Computed values

At the r²SCAN+U level, NaMnCl3 in R3c shows a maximum atomic magnetic moment μ$_{max}$ of 4.48 μB, a saturation magnetization of 0.00 T and an energy by which FM order is favored over the best competing order of -26 meV per magnetic atom. According to r²SCAN+rVV10, monoclinic AuRbCl$_2$ in C2/m, no. 12 has a total magnetic moment per atom of 0.0 μ_B/atom. According to r2SCAN, monoclinic OsMnSr$_2$O$_6$ in C2/c, no. 15 has a ΔE$_f$ of -2.3 eV per atom. At the r²SCAN+U+rVV10 level, Be2MnF6 in C2/c (remark: the magnetic order is undecided) shows a maximum atomic magnetic moment μ$_{max}$ of 4.18 μB, a saturation magnetization of 0.56 T and an energy by which FM order is favored over the best competing order of 0.0 meV per magnetic atom. At the r2SCAN level, hexagonal BiNi$_3$ in P6$_3$/mmc, no. 194 shows a ΔE$_f$ of 0.2 eV per atom. At the r²SCAN+rVV10 level, rhombohedral Na$_2$GeTeO$_6$ in R3, no. 146 shows a B$_0$ of 99 GPa. At the r2SCAN level, BaPd5Ge3 in Cmcm shows a ΔE$_f$ of -0.6 eV per atom. According to HSEsol, orthorhombic TaK$_7$As$_4$ in Pmn2$_1$, no. 31 has an average volume per atom of 32 Å³/atom. As measured, it has a volume of 32.23 Å³/atom (diffraction).